{"formula": "Ti2Ag", "sg": "No. 139", "xc": "DFT-r2SCAN", "atomic volume [Å³ per atom]": 17.1}
{"formula": "ordered Mg0.25Zn0.75Se0.5Te0.5", "sg": "No. 8", "xc": "PBEsol+D3(BJ)", "atomic volume [Å³ per atom]": 25.3}
{"formula": "Ba3SrNb2O9", "sg": "No. 164", "experimental value": "Ba3SrNb2O9 (P63/mmc): volume = 16.33 Å³/atom (diffraction)", "xc": "DFT-r2SCAN", "atomic volume [Å³ per atom]": 15.7}
{"formula": "Zr4CB3", "sg": "No. 10", "xc": "DFT-r2SCAN", "atomic volume [Å³ per atom]": 14.3}
{"formula": "Ag3Hg2In3Te8", "sg": "No. 81", "xc": "DFT-r2SCAN", "atomic volume [Å³ per atom]": 34.4}
{"formula": "NbS2", "sg": "No. 12", "xc": "r2SCAN+D3(BJ)", "atomic volume [Å³ per atom]": 19.3}
{"formula": "zincblende BN", "experimental value": "volume = 5.91 Å³/atom (diffraction)", "xc": "GFN1-xTB (tight binding)", "atomic volume [Å³ per atom]": 5.9}
{"formula": "PdPt3B2", "sg": "Pm", "xc": "DFT-r2SCAN", "atomic volume [Å³ per atom]": 13.0}
{"formula": "ordered PbS0.25Te0.75", "sg": "No. 12", "case": "-0.75% uniaxial strain along [010]", "xc": "GFN1-xTB (tight binding)", "atomic volume [Å³ per atom]": 28.0}
{"formula": "BaNi2P4", "sg": "Immm", "xc": "DFT-r2SCAN", "atomic volume [Å³ per atom]": 17.5}
{"formula": "MnCuAl2", "sg": "P4/mmm", "xc": "DFT-HSE06", "atomic volume [Å³ per atom]": 14.1}
{"formula": "2H-InCuO2", "experimental value": "InCuO2 (R-3m): volume = 13.60 Å³/atom (diffraction)", "xc": "PBEsol+U", "atomic volume [Å³ per atom]": 13.7}
{"formula": "V3Mo5", "sg": "No. 123", "case": "at 16 GPa", "xc": "DFT-r2SCAN", "atomic volume [Å³ per atom]": 13.8}
{"formula": "BaSrPBr", "sg": "No. 160", "xc": "DFT-r2SCAN", "atomic volume [Å³ per atom]": 34.7}
{"formula": "Zn2PtO4", "sg": "Cmmm", "xc": "r2SCAN+D3(BJ)", "atomic volume [Å³ per atom]": 11.2}
{"formula": "Sc3HfSb2C2", "sg": "P3m1", "xc": "SevenNet-l3i5 (machine-learned potential)", "atomic volume [Å³ per atom]": 18.1}
{"formula": "KSnP", "sg": "R3m", "xc": "DFT-PBEsol", "atomic volume [Å³ per atom]": 28.7}
{"formula": "Nb3VC2Si2", "sg": "No. 6", "xc": "r2SCAN+D3(BJ)", "atomic volume [Å³ per atom]": 13.2}
{"formula": "AsS5F", "sg": "No. 1", "xc": "HSE06+D3(BJ)", "atomic volume [Å³ per atom]": 22.4}
{"formula": "Zn7Al", "sg": "No. 225", "xc": "LAK", "atomic volume [Å³ per atom]": 15.4}
{"formula": "In2B2NSb3", "sg": "P3m1", "xc": "PET-OMAD-S (machine-learned potential)", "atomic volume [Å³ per atom]": 20.5}
{"formula": "ordered Mg0.75Zn0.25Se", "sg": "No. 166", "xc": "PET-OMat-S (machine-learned potential)", "atomic volume [Å³ per atom]": 20.6}
{"formula": "Mo3S5Se", "sg": "R3", "xc": "r2SCAN+rVV10", "atomic volume [Å³ per atom]": 19.1}
{"formula": "Ag2Au2Al", "sg": "No. 12", "xc": "PET-OMAD-S (machine-learned potential)", "atomic volume [Å³ per atom]": 16.4}
{"formula": "Mg2CdSc6In3", "sg": "No. 12", "xc": "PET-MAD-S 1.6 (machine-learned potential)", "atomic volume [Å³ per atom]": 22.3}
{"formula": "Sr2FeCuO6", "sg": "No. 148", "xc": "DFT-HSE06", "remark": "doubtful", "atomic volume [Å³ per atom]": 11.1}
{"formula": "VCuAs", "sg": "P4/nmm", "xc": "DFT-r2SCAN", "atomic volume [Å³ per atom]": 14.2}
{"formula": "Lu3As2Bi", "sg": "No. 164", "xc": "HISS", "atomic volume [Å³ per atom]": 25.2}
{"formula": "RuPd5", "sg": "P-62m", "case": "-1.5% uniaxial strain along [11-20]", "xc": "DFT-PBEsol", "atomic volume [Å³ per atom]": 14.3}
{"formula": "TaNi5", "sg": "No. 189", "case": "-1.5% uniaxial strain along [0001]", "xc": "EAM (force field)", "atomic volume [Å³ per atom]": 11.5}
{"formula": "ScInGa2N4", "sg": "I-4", "xc": "GFN1-xTB (tight binding)", "atomic volume [Å³ per atom]": 11.8}
{"formula": "Heusler MnRh2Si", "xc": "DFT-HSE06", "atomic volume [Å³ per atom]": 13.2}